First-principles data

| Compound | Space group | Case | Functional | Remark | Result | experiment |
|---|---|---|---|---|---|---|
| C14 zirconium dialuminide(10-10) surface | P63/mmc, hexagonal | t_film = 13.7 Å | MS2 | doubtful: it includes the strain energy of another functional's geometry | surface energy 1.83 J/m² | - |
| alpha-germanium selenide | Pnma, orthorhombic | two-dimensional (2D) nanosheet, number of layers: 1 | rSCAN | - | ionization energy 4.66 eV | GeSe (orthorhombic layered, Pnma): ionisation energy 5.48 eV (XPS) |
| Al5GaAs2P4 | Pm, monoclinic | - | PET-OMAD-S (machine-learned potential) | - | bulk modulus 77 GPa | - |
| AgScP2S6 | P-31c, trigonal | two-dimensional (2D) nanosheet, N = 2 layers | rev-vdW-DF2 | - | electron effective mass 2.59 electron masses | - |
| ZnCdMg2O4 | R3m, rhombohedral | - | LAK | doubtful: it includes the strain energy of another functional's geometry | formation energy -2.22 eV per atom | - |
| Zn2SeTe | R3m, rhombohedral | neutral tellurium antisite on the selenium site (Te_Se), biaxially strained by +0.5% in the (0001) plane ({111} in cubic notation), cell of 28 atoms | PBEsol | - | mean outward shift of the defect site's first shell of neighbours 0.133 Å; largest shift of a host atom 0.149 Å | - |
| Co2PdSi6(10-11) surface | P-3m1, trigonal | t_film = 12.4 Å | PBE | - | density of states within about 0.2 eV of the Fermi level 0.358 states/eV per atom | - |
| double perovskite barium zinc tungstate | - | - | PBEsol | - | volume 13.2 Å³ per atom | volume 13.37 Å³/atom (diffraction) |